How well do first-principles methods describe NaI (Fm-3m)?

Lattice constant a
- calculated, r²SCAN: 6.45 Å
- calculated, PBE+D3(BJ): 6.366 Å
- calculated, PBE+D3: 6.359 Å
- calculated, HSE: 6.49 Å
- calculated, BLYP: 6.663 Å
- calculated, PBE0: 6.488 Å
- calculated, r2SCAN-L: 6.432 Å
- calculated, vdW-DF2: 6.571 Å
- calculated, GGA-PBE: 6.53 Å
- calculated, OFR2: 6.379 Å
- calculated, HSEsol: 6.403 Å
- calculated, MS2: 6.44 Å
- calculated, LDA: 6.26 Å
- calculated, GGA-PBEsol: 6.405 Å
- experiment: 6.46 Å (300 K)
- experiment: 6.475 Å (rock salt)
- experiment: 6.473 Å (rocksalt, 298 K)
- experiment: 6.473 Å

Density
- calculated, r2SCAN+rVV10: 3.8 g/cm³
- calculated, GGA-PBE: 3.575 g/cm³
- calculated, r²SCAN: 3.711 g/cm³
- calculated, PBE+D3(BJ): 3.859 g/cm³
- calculated, GGA-PBEsol: 3.789 g/cm³
- experiment: 3.67 g/cm³ (undoped)

Grüneisen parameter at 300 K
- calculated, GGA-PBEsol: 1.743
- calculated, GGA-PBE: 1.809
- calculated, PET-OMAD-S (machine-learned potential): 1.685
- calculated, LDA: 1.732
- experiment: 1.71 (NaCl structure, from thermal data)
- experiment: 1.59 (298.15 K, thermodynamic)
- experiment: 1.74

LO phonon
- calculated, PBE+D3: 179 cm⁻¹
- calculated, PBE0: 169 cm⁻¹
- calculated, HSE: 168 cm⁻¹
- calculated, LDA: 180 cm⁻¹
- calculated, GGA-PBEsol: 172 cm⁻¹
- calculated, r2SCAN0: 174 cm⁻¹
- calculated, r2SCAN+D3: 179 cm⁻¹
- calculated, GGA-PBE: 163 cm⁻¹
- calculated, HSEsol: 174 cm⁻¹
- calculated, B3LYP: 160 cm⁻¹
- calculated, HSE06+D3: 189 cm⁻¹
- calculated, revPBE: 155 cm⁻¹
- calculated, r2SCAN+D4: 175 cm⁻¹
- calculated, r²SCAN: 172 cm⁻¹
- experiment: 181 cm⁻¹ (infrared reflectivity oscillator fit)
- experiment: 170 cm⁻¹ (rock-salt, neutron scattering)
- experiment: 21.8 meV, or 176 cm⁻¹ (300 K)
- experiment: 180 cm⁻¹ (NaCl type, infrared reflection analysis)

Lattice thermal conductivity at 300 K
- calculated, r2SCAN+rVV10: 2.2 W/(m K)
- calculated, Boltzmann equation in r2SCAN+rVV10: 2.14 W/(m K)
- experiment: 1.8 W/(m K) (thermal conductivity, 300 K)
- experiment: 1.33 W/(m K) (thermal conductivity, NaCl structure, 298 K)

Melting point
- calculated, r²SCAN: 839.5 K
- experiment: 651 °C, or 924 K (thallium-activated)
- experiment: 933 K (evaluated literature value)